Computed values

Compound  Symmetry  System  Functional  Remark  Result  expt.
tetragonal ordered Ta0.5Nb0.5CoAl2  P-4m2  -  LAK  -  density of states within about 0.2 eV of the Fermi energy 0.473 states/eV per atom  -
tetragonal PtCr2WN  P4/mmm  -  r2SCAN  -  v_t (polycrystal) 3.159 km s⁻¹; elastic-constant Debye temperature T_D 450.1 K  -
C6H6N2O2Te  P-1  at 2 GPa  r2SCAN+D3(BJ)  -  length of lattice vector a 4.762 angstrom; b 5.698 angstrom; length of lattice vector c 12.87 angstrom; ρ 2.569 g cm⁻³; ⟨d_NN⟩ 1.183 angstrom; shortest C–neighbor distance in the first coordination shell 1.078 angstrom  -
VAl4  I4/m  -  PBEsol  -  minimum optical phonon frequency ω_min at the Γ point (imaginary modes negative) 220.6 cm-1  -
tetragonal CuAu6V  P4/mmm  -  MACE-MPA-0 (machine-learned potential)  -  average volume per atom 17.1 Å³ per atom  -
GaV2C MAX phase  -  uniaxial strain ∥ [1-100]: +1%  r2SCAN+rVV10  -  average volume per atom 11.8 Å³ per atom  -
trigonal FeRbO6I  P312  10 GPa  BLYP  -  maximum site-projected spin moment 1.614 Bohr magnetons  -
bcc SF6  Im-3m  at 4 GPa  HSE06+D3  doubtful: the pseudopotential, basis or grid may have caused an error  length of lattice vector a 5.455 angstrom; ρ 2.987 g cm⁻³  SF6 (Im-3m) at ambient pressure: a = 5.89 Å (190 K, neutron powder diffraction); SF6 (phase not stated) at ambient pressure: density 2.863 g/cm³ (77.95 K)
tetragonal Al3Cu8CoTi4  P4/mmm  4 GPa  optB88-vdW  -  density of states within about 0.4 eV of the Fermi energy 0.758 states/eV per atom; spin polarisation of the electronic states near the Fermi level -10.36 %; maximum site-projected spin moment 1.217 Bohr magnetons  -
trigonal Zn5CdSe2Te4  P3m1  in the MgZn5Se2Te4 lattice  PBEsol0  -  calculated bandgap energy 1.79 eV  -
monoclinic ordered BeZnTe0.5S1.5  Cm  -  r2SCAN  -  E_form -0.81 eV per atom  -
Sn2O3H2  R-3  -  DD-RSH-CAM  -  photon energy at which the absorption coefficient reaches 10 μm⁻¹ 6.423 eV; 589 nm reflectivity 7.807 %; index of refraction at 589 nm 1.776; k (589 nm) 0.000; index of refraction at 193 nm 2.154; k (193 nm) 0.151  -
Zr3InN2  P63/mmc  at 4 GPa  TM  -  density of states within about 0.4 eV of the Fermi energy 0.477 states/eV per atom  -
PuGe  Pnma  -  LDA  -  average volume per atom 21.0 Å³ per atom  -
tetragonal Al4P3Bi  I-42m  -  PBEsol+D3(BJ)  doubtful  directionally averaged hole effective mass (harmonic mean) 0.276 m₀  -
corundum-type Mg4Ta2O9  P-3c1  P-3c1 order with 67% unlike pairs  SevenNet-l3i5 (machine-learned potential)  -  average volume per atom 11.2 Å³ per atom  Mg4Ta2O9 (P-3c1): volume 10.82 Å³/atom (diffraction)
NiV2MoO6  R3  -  BEEF-vdW  not the ground state  net spin moment 0.10 μ_B/atom  -
monoclinic In3Pd4Co  P2/m  +1.6% biaxial strain parallel to (001), zero out-of-plane strain  HSE06  -  density of states within about 0.4 eV of the Fermi energy 0.276 states/eV per atom; maximum site-projected spin moment 2.002 Bohr magnetons  -
cubic MoRb4S4  P-43m  -  r2SCAN  -  length of lattice vector a 6.676 angstrom; ρ 3.159 g cm⁻³; ⟨d_NN⟩ 2.783 angstrom; shortest Mo–neighbor distance in the first coordination shell 2.318 angstrom; d_max from Mo to its first coordination shell 2.318 angstrom  -
MgPb3Sn2Se6  P3m1  -1% uniaxial strain along [11-20]  r2SCAN  doubtful: the gap is so narrow that the bands may be crossed or inverted  calculated bandgap energy 0.11 eV  -
tetragonal Ir2YGeP  I4mm  -  HSE06  -  E_form -1.03 eV per atom  -
monoclinic Ge4Si7C  Pm  -  r2SCAN  -  average Ge-site bond length (4 nearest neighbors) 2.364 angstrom  -
cubic NbNi  Pm-3m  -  LDA  doubtful: the cell is unstable against strain in DFT  C11 164.7 GPa; C12 254.2 GPa; C44 31.11 GPa  -
Ge6PbTe8  R-3  -  r2SCAN+rVV10  -  ρ 6.002 g cm⁻³; ⟨d_NN⟩ 2.758 angstrom; length of lattice vector a 10.18 angstrom; length of lattice vector c 15.40 angstrom; average Pb-site bond length (6 nearest neighbors) 3.218 angstrom  -